Task: estimate the r²SCAN result for SnGeSeTe in R3m, #160 (remark: doubtful: it includes the strain energy of another functional's geometry).
Answer: formation energy -0.20 eV per atom

Task: estimate the DFT-LDA result for Au2HgSiTe4 in I-42m, #121.
Answer: formation energy 0.14 eV per atom

Task: estimate the RPBE+D3 result for SnO2 in P3221.
Answer: formation energy -1.28 eV per atom
When SnO2 (rutile, P42/mnm) is measured, the formation enthalpy is -138.8 kcal/mol.

Q: What does GGA-PBEsol give for PdPtCl4 in Pc?
A: The formation energy is -0.48 eV per atom.

Task: estimate the r²SCAN result for zinc-blende SiSn.
Answer: formation energy 0.15 eV per atom

Q: What does TPSS give for the lanthanum aluminum germanide LaAlGe in I4_1md, #109 (remark: doubtful: it includes the strain energy of another functional's geometry)?
A: The formation energy is -0.74 eV per atom.

Task: estimate the rev-vdW-DF2 result for the zinc selenide ZnSe in P4/nmm, #129.
Answer: formation energy -0.51 eV per atom
In experiments on ZnSe (F-43m), the formation enthalpy is -164 kJ/mol (experimental value from handbooks).

Task: estimate the GGA-PBE result for the niobium carbide Nb5C6 in P6_3/mcm, #193 (remark: doubtful: it includes the strain energy of another functional's geometry).
Answer: formation energy -0.12 eV per atom